DFT (PBEsol) gives eta-AuSn$_{4}$ [Ccce, No. 68] a formation energy from the elements of -0.10 eV per atom. In experiments on AuSn4 (phase not stated), the formation enthalpy is -9.25 kcal/mol (298.15 K).

revPBE gives zinc blende InAs a computed band gap of 0.00 eV. As measured, it has a band gap of 0.36 eV (cubic, 300 K).

r2SCAN0 gives α-Dy$_{2}$S$_{3}$ (remark: 4f levels left out) a computed band gap of 2.36 eV. As measured, Dy2S3 (Pnma) has a band gap of 1.77 eV (orthorhombic).

DFT (PBE) predicts that BaTi$_{4}$O$_{9}$ [Pmmn, No. 59] has an a of 3.806 Å, a lattice parameter b of 14.686 Å and a lattice parameter c of 6.392 Å. As measured, it has a = 3.794, b = 14.527, c = 6.293 Å (on the paper's own axes).

PET-OMAD, harmonic, on a structure that the potential relaxed and DFT didn't predicts that V2GeC [P63/mmc] (remark: without LO-TO splitting) has a highest phonon wavenumber at q = 0 (without LO–TO splitting) of 698 cm⁻¹.

revPBE predicts that Ba$_{3}$GeS$_{5}$ [Pnma, No. 62] has a V/N of 29.5 Å³/atom. Experimentally, Ba3GeS5 (Pnma) has a volume of 27.49 Å³/atom (296 K, diffraction).

r2SCAN+rVV10 gives omeiite (OsAs$_{2}$) [Pnnm, No. 58] an energy of cohesion of 5.20 eV per atom.

revPBE+D3 gives Eu2ZnGe2OS6 [P-421m] a computed band gap of 0.00 eV. In experiments on it, the band gap is 2.35 eV (powder, diffuse reflectance).

r2SCAN meta-GGA gives zinc blende BSb an a of 5.246 Å.

HSE06 hybrid DFT gives Ba$_{2}$GdNbO$_{6}$ [I4/m, No. 87] a m$_{spin}$(Gd) of 6.86 μ_B.

HSE06 hybrid DFT gives cubic NaClO$_{3}$ a computed direct band gap of 7.66 eV.

revPBE+D3 gives K4Nb6O17 [Pna21] (remark: the highest of several in any direction) a longitudinal-optical (LO) phonon frequency at the Brillouin zone center of 918 cm⁻¹.

HSEsol predicts that CaZn$_{2}$ [Imma, No. 74] has a V/N of 20.8 Å³/atom.

DFT (PBEsol) gives Ag3PO4 [P-43n] a formation energy from the elements of -1.06 eV per atom. Experimentally, it has a formation enthalpy of -990 kJ/mol (cubic, 298 K).

an optimally tuned hybrid with spin-orbit coupling predicts that RuSe2 [Pa-3] (on the r2SCAN structure) has a computed direct band gap of 0.94 eV.

PBE+D3 predicts that Sr$_{4}$V$_{2}$O$_{4}$(Se$_{2}$O$_{5}$)(SeO$_{3}$)$_{4}$ [Fdd2, No. 43] has a formation energy from the elements of -1.83 eV per atom.

PBE+D3 gives CaSnO3 [Pnma] a C$_{33}$ of 239 GPa, a C$_{44}$ of 71.4 GPa and a C$_{66}$ of 89.5 GPa.

r2SCAN+rVV10 predicts that tetragonal BiOCl [P4/nmm] (remark: the highest polar mode's) has a TO phonon frequency at Γ of 487 cm⁻¹.

PBE0 gives CsCl-type LaAg [Pm-3m] a V/N of 28.3 Å³/atom. As measured, it has a volume of 26.58 Å³/atom (diffraction).

rev-vdW-DF2 predicts that C54 TiSi$_{2}$ [Fddd, No. 70] has a C$_{33}$ of 398 GPa, a C$_{44}$ of 72.0 GPa and a C$_{66}$ of 115 GPa.

r2SCAN meta-GGA predicts that tetragonal EuVO$_{4}$ [I4$_{1}$/amd, No. 141] has a m$_{spin}$(Eu) of 5.81 μ_B.

DFT-LDA predicts that CsSmCdSe$_{3}$ [Cmcm, No. 63] has a V/N of 29.8 Å³/atom. Experiment gives it a volume of 31.66 Å³/atom (153 K, diffraction).

r2SCAN meta-GGA gives claudetite (As2O3) [P21/c] an energy of cohesion of 4.08 eV per atom. Measurements on As2O3 (P21/c) find a cohesive energy of 4.1007 eV per atom (claudetite, 0 K).

vdW-DF-cx gives zinc blende GaSb (remark: without LO-TO splitting) a highest phonon wavenumber at q = 0 (without LO–TO splitting) of 218 cm⁻¹. When GaSb (F-43m) is measured, the highest zone-centre phonon is 226 cm⁻¹ (by Raman scattering, on a bulk sample).

r2SCAN+rVV10, corrected for spin-orbit coupling predicts that PbB4O7 [Pmn21] has a formation energy from the elements of -2.45 eV per atom. Measurements on PbB4O7 (Pmn21) find a formation enthalpy of -2858 kJ/mol (298 K).

optB86b-vdW predicts that KB$_{3}$O$_{5}$ [P2$_{1}$/c, No. 14] has a V/N of 12.0 Å³/atom.

AM05 predicts that β-AgI has a computed direct band gap of 1.35 eV. In experiments on AgI (P63mc), the band gap is 2.8 eV (wurtzite, 300 K).

DFT-LDA predicts that bismuth zinc oxyborate [Pba2, No. 32] has a C$_{33}$ of 186 GPa, a C$_{44}$ of 62.5 GPa and a C$_{66}$ of 48.8 GPa.

r2SCAN+D4 predicts that La2S3 [Pnma] has a formation energy from the elements of -2.55 eV per atom. As measured, La2S3 (Pnma) has a formation enthalpy of -1184.1 kJ/mol (rhomb, 298 K).

HSE06 hybrid DFT gives BeAlSiO4(OH) [P21/c] an a of 4.631 Å, a lattice parameter b of 14.339 Å, a lattice parameter c of 4.777 Å and a β angle of 100.28 degrees. As measured, it has c = 4.633 Å (euclase, monoclinic, single crystal, 300 K, P21/a setting, single-crystal XRD, on the paper's own axes).

r2SCAN, corrected for spin-orbit coupling gives tellurobismuthite (Bi$_{2}$Te$_{3}$) a formation energy from the elements of -0.19 eV per atom. In the lab, it shows a formation enthalpy of -77.4 kJ/mol, or -0.16 eV/atom (298 K).

HSEsol predicts that NbFeSb [F-43m] has a computed direct band gap of 2.19 eV.